Ge6SeTe5 in Cm
functional: LDA
volume: 25.4 Å^3/atom

dolomite CaMgC2O6 in R-3
functional: r2SCAN
volume: 10.7 Å^3/atom
expt.: volume 10.65 Å³/atom (diffraction)

cubic Ba2ZrTiO6 in Fm-3m, +1.6% biaxial strain parallel to (110)
functional: PBE
volume: 14.5 Å^3/atom

CuCl in Fm-3m
functional: PBE+U
volume: 17.0 Å^3/atom
expt.: CuCl (P63mc): volume 21.25 Å³/atom (diffraction)

Sn4S7Se in R3m
functional: LDA
volume: 22.9 Å^3/atom

rhombohedral Cd4S2SeTe in R3m, -2% biaxial strain parallel to (0001)
functional: PBEsol
volume: 27.2 Å^3/atom

beta-Sn in I41/amd
functional: PBEsol
volume: 26.7 Å^3/atom
expt.: volume 27.05 Å³/atom (diffraction)

TiSnGe2O8 in Cmmm
functional: SevenNet-0 (machine-learned potential)
volume: 10.7 Å^3/atom